First-principles data

We ran r²SCAN on Sr4TeSe3 (Pmmm) (remark: without LO-TO splitting) and found that its highest-frequency Γ mode without LO–TO splitting is 166 cm-1. When TiNH (F-43m) (+3% shear strain between [001] and [110]) is calculated with r²SCAN (remark: without LO-TO splitting), the highest-frequency Γ mode without LO–TO splitting is 1223 cm-1. When Ca3AlO (Pm-3m) is calculated with GGA-PBEsol (remark: without LO-TO splitting), the highest-frequency Γ mode without LO–TO splitting is 280 cm-1. We ran GGA-PBEsol on InGaNAs (Pm) (remark: without LO-TO splitting) and found that its highest-frequency Γ mode without LO–TO splitting is 526 cm-1. We ran HSE06+D3(BJ) on SiS (Cmc21) (+3% biaxial strain in the (010) plane, other dimensions held) (remark: without LO-TO splitting) and found that its highest-frequency Γ mode without LO–TO splitting is 589 cm-1. When MgSn2As2 (Cmc21) is calculated with GGA-PBEsol (remark: without LO-TO splitting), the highest-frequency Γ mode without LO–TO splitting is 240 cm-1. When Rb2CsKAg4Te4 (C2/m) is calculated with HSE (remark: without LO-TO splitting), the highest-frequency Γ mode without LO–TO splitting is 141 cm-1. When Mg2HgZn2S5 (R3m) (on the lattice of Mg2HgZn2Se5) is calculated with PET-OMat-S (machine-learned potential) (remark: without LO-TO splitting), the highest-frequency Γ mode without LO–TO splitting is 313 cm-1. When TiPtAl (P63/mmc) is calculated with HSE (remark: without LO-TO splitting), the highest-frequency Γ mode without LO–TO splitting is 344 cm-1. We ran r²SCAN on LiAgPb2I6 (R3) (remark: without LO-TO splitting) and found that its highest-frequency Γ mode without LO–TO splitting is 164 cm-1. We ran PET-OMat-S (machine-learned potential) on NbPtSi2 (P4/nmm) (remark: without LO-TO splitting) and found that its highest-frequency Γ mode without LO–TO splitting is 319 cm-1. When Mg2Zn2S3Te (P3m1) (pressurized to 4 GPa) is calculated with HSE (remark: without LO-TO splitting), the highest-frequency Γ mode without LO–TO splitting is 431 cm-1. We ran r2SCAN+D3(BJ)-ATM on BaGeTeO6 (P-6c2) (remark: without LO-TO splitting) and found that its highest-frequency Γ mode without LO–TO splitting is 738 cm-1. When ZnAlBO4 (I-4) (+0.8% biaxial strain parallel to (001)) is calculated with r2SCAN+D4 (remark: without LO-TO splitting), the highest-frequency Γ mode without LO–TO splitting is 939 cm-1. When HgO (P63mc) is calculated with r²SCAN (remark: without LO-TO splitting), the highest-frequency Γ mode without LO–TO splitting is 311 cm-1. When In2SnTe (I-42d) is calculated with r²SCAN (remark: without LO-TO splitting), the highest-frequency Γ mode without LO–TO splitting is 196 cm-1. We ran PET-MAD-S 1.6 (machine-learned potential) on Pb5HgTe6 (C2/m) (remark: without LO-TO splitting) and found that its highest-frequency Γ mode without LO–TO splitting is 108 cm-1. When Ba2CuZn (R3m) is calculated with SevenNet-l3i5 (machine-learned potential) (remark: without LO-TO splitting), the highest-frequency Γ mode without LO–TO splitting is 161 cm-1. When Pt2B3 (P63/mmc) is calculated with GGA-PBEsol (remark: without LO-TO splitting), the highest-frequency Γ mode without LO–TO splitting is 601 cm-1. When KBrCl2 (P63/mmc) is calculated with r²SCAN (remark: without LO-TO splitting), the highest-frequency Γ mode without LO–TO splitting is 301 cm-1. When Ti2V2C3 (I4/mmm) is calculated with GGA-PBEsol (remark: without LO-TO splitting), the highest-frequency Γ mode without LO–TO splitting is 723 cm-1. When Y2Te3 (yttrium(III) telluride) (R-3c) is calculated with r²SCAN (remark: without LO-TO splitting), the highest-frequency Γ mode without LO–TO splitting is 184 cm-1. We ran GGA-PBEsol on cubic trivanadium silicide (ε_[111] = +1.6%, uniaxial) (remark: without LO-TO splitting) and found that its highest-frequency Γ mode without LO–TO splitting is 363 cm-1. We ran MACE-MPA-0 (machine-learned potential) on Cd4HgZnTe6 (P3m1) (remark: without LO-TO splitting) and found that its highest-frequency Γ mode without LO–TO splitting is 160 cm-1. When YAlTe3 (P21/m) is calculated with PET-OMAD-S+D3(BJ) (machine-learned potential) (remark: without LO-TO splitting), the highest-frequency Γ mode without LO–TO splitting is 384 cm-1. We ran PET-OMAD-S (machine-learned potential) on Ge3SiO8 (Cmmm) (remark: without LO-TO splitting) and found that its highest-frequency Γ mode without LO–TO splitting is 835 cm-1. We ran HSE on MnCo2Sn (Fm-3m) (+1.5% biaxial strain in the (001) plane) (remark: doubtful; without LO-TO splitting) and found that its highest-frequency Γ mode without LO–TO splitting is 220 cm-1. We ran MACE-MPA-0 (machine-learned potential) on Mn5Rh (P-62m) (remark: without LO-TO splitting) and found that its highest-frequency Γ mode without LO–TO splitting is 207 cm-1. When 2H-tantalum disulfide (ε_[11-20] = +3%, uniaxial) is calculated with r2SCAN+D3(BJ) (remark: without LO-TO splitting), the highest-frequency Γ mode without LO–TO splitting is 405 cm-1. As measured, unstrained TaS2 (2H, P63/mmc) has a highest zone-centre phonon of 400 cm⁻¹ (Raman spectroscopy). We ran HSE on Ta6NiPt (Pm-3) (remark: without LO-TO splitting) and found that its highest-frequency Γ mode without LO–TO splitting is 279 cm-1. When TaIrSi (F-43m) is calculated with rev-vdW-DF2 (remark: without LO-TO splitting), the highest-frequency Γ mode without LO–TO splitting is 284 cm-1. We ran PET-OMAD-S (machine-learned potential) on NaBiSe2 (R3m) (remark: without LO-TO splitting) and found that its highest-frequency Γ mode without LO–TO splitting is 171 cm-1.